DFT results

When IrSi (Pnma) is measured, the work function is 5.08 eV (photoemission in UHV). With DFT (LDA), we obtain for the MnP-type IrSi (011) surface [Pnma, #62] a work function of 5.0 eV.
Calculations on Cu<sub>2</sub>C<sub>3</sub>Se<sub>3</sub> [P-1, #2] with DFT-r2SCAN yield a shear modulus of 20 GPa and a Young's modulus of 52 GPa.
Calculations on the (001) surface of Cr3MnAl2 [P4mm] with DFT-r2SCAN yield an adsorption energy of whole H2 in r2SCAN of -0.10 eV.
With an estimate of Ce³⁺'s light (r2SCAN+U ΔSCF and a learned potential's force constants, scaled to measurement), we obtain for TlLaP<sub>2</sub>S<sub>6</sub> [P2<sub>1</sub>/c, #14] an estimated energy of Ce³⁺'s 5d-4f emission of 3.16 eV.
Calculations on TiSnO<sub>4</sub> [P-42<sub>1</sub>m, #113] with r2SCAN+U yield an energy of formation of -2.6 eV per atom.
With r2SCAN+rVV10, we obtain for LiZr<sub>3</sub>In<sub>4</sub> [P4/mmm, #123] a shear modulus of 51 GPa and a Young's modulus of 127 GPa.
With DFT-r2SCAN, we obtain for Ir<sub>2</sub>TaGa [P4/mmm, #123] a net moment of 0.0 μB per atom.
Calculations on cubic pyrochlore Ca<sub>2</sub>Ta<sub>2</sub>O<sub>7</sub> (face: (1 1 0)) with a search for surface states (r2SCAN) (remark: a learned potential puts a cut that couldn't be used 0.35 J/m² lower) yield a calculated part of the gap that surface states fill of 2.75 eV, a calculated reach of filled surface states into the gap of 0.00 eV and a calculated reach of empty surface states into the gap of 2.75 eV.
Calculations on Y5Pb3 [P63/mcm] with revTPSS yield a density of 7.66 g/cm³ and a states at Fermi level of 0.58 per eV per atom.
Calculations on LiCN [Pnma, #62] with DFT-HSE06 yield a calculated band gap of 7.3 eV.
With r2SCANh, we obtain for PdCd<sub>7</sub>Si<sub>8</sub>As<sub>4</sub>P<sub>12</sub> [P1, #1] a volume of 21 Å³ per atom.
With DFT-PBEsol, we obtain for half-Heusler LaPtBi an energy of formation of -1.0 eV per atom.
With DFT-r2SCAN, we obtain for BaAg4Ga2 [Cmmm] a density of 7.73 g/cm³, an energy above competing phases of 25 meV/atom, a cohesive energy of 2.97 eV/atom and a states at Fermi level of 0.37 per eV per atom.
With r2SCAN+rVV10, we obtain for La<sub>4</sub>Pd<sub>3</sub>Sn [Pmm2, #25] a calculated band gap of 0.0 eV.
With DFT-r2SCAN, we obtain for an interstitial B atom (B<sub>i</sub>) in SrZnO<sub>2</sub> [Pnma, #62] a binding energy of one added B atom of -2.27 eV, a volume that one added B atom takes up of 15.9 Å³ and a change of the cell's net moment with one B atom added of 1 μB.
Calculations on the Cu<sub>3</sub>InO<sub>6</sub> (110) surface [Cmmm, #65] with DFT-r2SCAN (remark: may be polar) yield a surface energy of 1.2 J/m².
With optB86b-vdW, we obtain for Al<sub>17</sub>As<sub>15</sub>S<sub>48</sub> [Cm, #8] (spin-restricted) an energy of formation of -0.6 eV per atom.
With DFT-r2SCAN, we obtain for ScRuP [P-62m, #189] a bulk modulus of 186 GPa.
With DFT-HSE06, we obtain for CaMg<sub>2</sub>As<sub>2</sub> [P-3m1, #164] a calculated least direct gap of 2.46 eV and a calculated band gap with spin-orbit coupling of 1.83 eV.
With DFT-PBEsol, we obtain for the ThPdSi (20-23) surface [P6<sub>3</sub>mc, #186] a surface energy of 1.6 J/m².
Calculations on the Cu<sub>8</sub>As (301) surface [I4/mmm, #139] with RPBE yield an adsorption energy of O by RPBE of 0.96 eV.
Calculations on K<sub>2</sub>CuNbSe<sub>4</sub> [Fddd, #70] with r2SCAN+rVV10 yield a volume of 28 Å³ per atom.
Calculations on Heusler Ru<sub>2</sub>MnGe with DFT-r2SCAN yield a calculated band gap of 0.0 eV.
Calculations on chalcopyrite AgGaS2 [I-42d] with the study of doping limits (r2SCAN, against HSE06's band edges) yield a n-type doping limit below the conduction-band bottom of 0.61 eV, a p-type doping limit above the valence-band top of -0.15 eV and a lower doping limit of -0.15 eV.